First-principles data

[GGA-PBEsol] Cs5H3F2 (C2/m), ε_biax = +2.4% in the (001) plane: volume = 29.5 Å³ per atom
[GGA-PBEsol] La2ZnGa (Pmm2): K_0 = 44 GPa
[PET-OMAD-S (machine-learned potential)] MgCd2S3 (P3m1): κ_l,avg (300 K) = 9.277 W/m·K, κ_L perpendicular to c at 300 K = 10.60 W/m·K, c-axis lattice thermal conductivity at 300 K = 6.631 W/m·K, isotopically pure lattice thermal conductivity κ_pure at 300 K, averaged over x, y and z = 9.557 W/m·K
[GGA-PBEsol] LiBa2TiO6 (Fm-3m), lattice fixed to that of LiBa2RuO6 (remark: doubtful: two programs disagree under PBEsol): average DOS within approximately ±0.2 eV of the Fermi level = 0.642 states/eV per atom, maximum local spin moment = 0.488 Bohr magnetons
[RPA@r²SCAN] Co4NbV3 (I4/mmm): formation energy = -0.03 eV atom⁻¹
[GGA-PBEsol] LaMg6In2 (P4/mmm): ρ_calc = 3.880 g/cm³, avg. NN distance r_NN = 2.967 angstrom, lattice parameter a = 4.598 angstrom, lattice parameter c = 10.41 angstrom, ⟨d⟩ from the La site to its 16 NNs = 3.675 angstrom
[r²SCAN] Ag2ZnGeS4 (I-42m): ρ_calc = 4.666 g/cm³, avg. NN distance r_NN = 2.330 angstrom, lattice parameter a = 5.321 angstrom, lattice parameter c = 12.12 angstrom, ⟨d⟩ from the Ag site to its 4 NNs = 2.542 angstrom [lab value: a = 5.75, c = 10.343 Å (tetragonal); Ag2ZnGeS4 (tetragonal): density = 4.6799 g/cm³ (calculated from X-ray cell)]
[r²SCAN] Mg3HgS3Te (Pmm2): volume = 25.7 Å³ per atom
[HSE] InGa2Al3As6 (P3m1), ε_biax = +1.5% in the (0001) plane: lowest Γ-point phonon frequency excluding acoustic modes (imaginary reported as negative) = 36.59 cm-1
[GGA-PBEsol] LiYS2 (I4_1/amd): lowest Γ-point phonon frequency excluding acoustic modes (imaginary reported as negative) = 105.5 cm-1
[GGA-PBEsol] In5Ga2P3As4 (R3m): calculated band gap = 0.00 eV
[M11] LiNbOsSi (F-43m): calculated band gap = 5.12 eV
[SevenNet-0+D3(BJ) (machine-learned potential)] Bi2Sb2S2TeSe3 (Cm): K_0 = 37 GPa
[GGA-PBEsol] Ti2Ni3 (C2/m): K_0 = 182 GPa
[revTPSS] BiYO3 (R-3): calculated band gap = 2.71 eV [lab value: BiYO3 (defective fluorite-type cubic, Fm-3m): smallest direct gap = 3.6 eV (film, spectroscopic ellipsometry and optical transmission)]
[N12] ScPd2CuGa2 (P-3m1) (remark: doubtful: it includes the strain energy of another functional's geometry): formation energy = -0.65 eV atom⁻¹
[vdW-DF3-opt2] Mg2Hg2Se3Te (R3m): volume = 29.8 Å³ per atom
[GLLB-SC] Ge2ZrTiO8 (Imm2): calculated band gap = 3.83 eV
[r²SCAN] Ca4Si2SeS7 (Pm): formation energy = -1.71 eV atom⁻¹
[r²SCAN] PNS (I2_12_12_1): static dielectric constant = 8.1
[PET-OMAD-S (machine-learned potential)] PbSi5 (C2/m), +1.2% biaxial strain in the (001) plane: lowest Γ-point phonon frequency excluding acoustic modes (imaginary reported as negative) = 39.92 cm-1
[GGA-PBEsol] La4Pt2SiGe5 (Fmm2): formation energy = -0.96 eV atom⁻¹
[HSE] Ba4BiSb3O10 (P1): calculated band gap = 2.78 eV
[r²SCAN] Pb3Ge2S3Se2 (R3m): formation energy = -0.45 eV atom⁻¹